Computed values

Calculations on VTi₄ZrN₆ (space group P1, no. 1) with r²SCAN yield a density of states within about 0.4 eV of the Fermi level of 0.432 states/eV per atom. With HSE, we obtain for a neutral vacant germanium site (VGe) in NbScGe (space group I4/mmm, no. 139) (simulation box of 30 atoms) a density of states within about 0.4 eV of the Fermi level of 0.701 states/eV per atom. Calculations on a film, in (100) orientation, of CoMo₂B₂ (with a thickness of about 11 Å) with HSE yield a density of states within about 0.2 eV of the Fermi level of 0.448 states/eV per atom. Calculations on Al₅AuPtSr(1 0 0) (space group Imm2, no. 44) (film thickness 10.3 Å) with r²SCAN yield a mean distance to the nearest neighbour of 2.592 Å, a distance between the film's outermost nuclei of 8.340 Å and a shortest distance between two atoms of 2.396 Å. Calculations on the (11-20) surface of MgSn4Te5 (space group R-3m) (4.4 Å film) with r²SCAN yield an electron affinity of 3.6 eV. Calculations on Hf substituting for Mg in geikielite (MgTiO3) (space group R-3) (1 in 8) with PET-OMat-S+D3(BJ) (machine-learned potential) yield a substitution energy of -0.4 eV. Calculations on a neutral vacant cobalt site (VCo) (next to 12 Co) in Co₄Ir (space group I4/mmm, no. 139) (25-atom supercell, Co-rich conditions) with MACE-MPA-0 (machine-learned potential) yield a defect formation energy of 1.8 eV. Calculations on Li₂KAs (space group R-3m, no. 166) with rev-vdW-DF2 (remark: doubtful: it includes the strain energy of another functional's geometry) yield an energy of formation of -0.6 eV per atom. With N12, we obtain for the (010) surface of MgZn2SSe2 (space group Imm2) (10.0 Å film) an ionization potential of 5.7 eV. With HSE, we obtain for CdZnSeTe (space group R3m) a computed widest gap near the Fermi level of 0.801 eV and a computed gap between filled and empty levels of 0.801 eV. Calculations on the (001) surface of CuTeSe (space group P213) (9.4 Å film) with GGA-PBEsol yield a mean distance to the nearest neighbour of 2.516 Å, a distance between the film's outermost nuclei of 8.155 Å and a shortest distance between two atoms of 2.453 Å. Calculations on silicon replacing platinum (SiPt) in Cu3Au-type Cu₃Pt (1/8 substitution) with HSE12s yield a density of states within about 0.4 eV of the Fermi level of 0.189 states/eV per atom. Calculations on a neutral Ru-on-Ta antisite in TiTaRu6 (space group P4/mmm) (32-atom cell, from the pure elements) with N12 (remark: doubtful: it includes the strain energy of another functional's geometry) yield a defect formation energy of 0.9 eV. With r²SCAN, we obtain for a film, in (100) orientation, of SnPtSe (t ≈ 9 Å, outermost Sn atoms replaced with Si) an electron affinity of 4.8 eV. Calculations on TiCs₂F₄Cl₂(0 1 0) (space group C2/m, no. 12) (film thickness 3.4 Å) with r²SCAN yield a computed smallest direct gap of 3.776 eV. With LDA, we obtain for nickel replacing aluminum (NiAl) (site 1 of 3) in Al₅Ag (space group P-3m1, no. 164) (1/20 substitution) a substitution energy of -0.9 eV. Calculations on ZnCdMgO₃ (space group C2/m, no. 12) with DD-RSH-CAM yield a computed widest gap near the Fermi level of 3.517 eV and a computed gap between filled and empty levels of 3.517 eV. Calculations on zirconium replacing hafnium (ZrHf) (site 2 of 2) in SnGaHf₄N₂ (space group P-6m2, no. 187) (1/16 substitution) with optPBE-vdW yield a substitution energy of -0.1 eV. With HSE, we obtain for the (001) surface of CaAgGa4 (space group C2/m) (15.5 Å film) a density of states within about 0.2 eV of the Fermi level of 0.338 states/eV per atom. Calculations on ruthenium replacing iridium (Ru_Ir) in AlIrV₆ (space group Pm-3, no. 200) (1/4 substitution) with r²SCAN yield a lattice constant a of 4.758 Å, a mean distance from the doped site to its 12 nearest neighbours of 2.650 Å and a change in volume per atom of -0.145 %. Calculations on the (10-11) facet of KNbO₃ (potassium niobium oxide) (space group R-3, no. 148) (film thickness 9.1 Å) with GGA-PBEsol yield an electron affinity of 1.8 eV. Calculations on SnNb₂Hf(0 1 0) (space group P2₁/m, no. 11) (film thickness 3.6 Å) with HSE12s (remark: doubtful: it includes the strain energy of another functional's geometry) yield a surface energy of 2.1 J/m². With GGA-PBEsol, we obtain for a neutral Sr interstitial in SrHfCu4Al2 (space group P-6m2) (32-atom cell, from the pure elements) a defect formation energy of 2.1 eV. Calculations on Pd4SeS7 (space group P3m1) with HSE06+D3(BJ) yield a density of states within about 0.4 eV of the Fermi level of 0.208 states/eV per atom. Calculations on rhombohedral neodymium oxyfluoride with GGA-PBEsol yield a largest spin moment on one atom of 2.885 μB. With GGA-PBEsol, we obtain for GaInSSe (space group P2/m, no. 10) a bulk modulus of 27 GPa. Calculations on the (10-10) surface of FrMnBr3 (space group P63/mmc) (13.2 Å film) with HSE (remark: not the ground state) yield an electron affinity of 1.8 eV. With MGGAC, we obtain for a film, in (100) orientation, of NiYb₂BaO₅ (t ≈ 7 Å, outermost Ni atoms replaced with Pt) (remark: 4f moments left out) a net moment of 0.1 μB per atom. With BLYP, we obtain for Ti₂ZrHfN₄(11-20) (space group R-3m, no. 166) (film thickness 7.8 Å) (remark: doubtful: it includes the strain energy of another functional's geometry) a surface energy of 2.3 J/m². With optB88-vdW, we obtain for Lu substituting for La in La2Sn2O7 (space group Fd-3m) (1 in 8) (remark: doubtful: it includes the strain energy of another functional's geometry) a substitution energy of 0.3 eV. Calculations on HgBaKSb (space group F-43m, no. 216) with PET-OMat-S (machine-learned potential) yield a volume of 37 Å³ per atom. Experiment gives GaP (P63mc) a = 3.839, c = 6.34 Å (nanostructure, powder X-ray diffraction). With r²SCAN, we obtain for wurtzite gallium(III) phosphide a lattice constant a of 3.840 Å and a lattice constant c of 6.335 Å.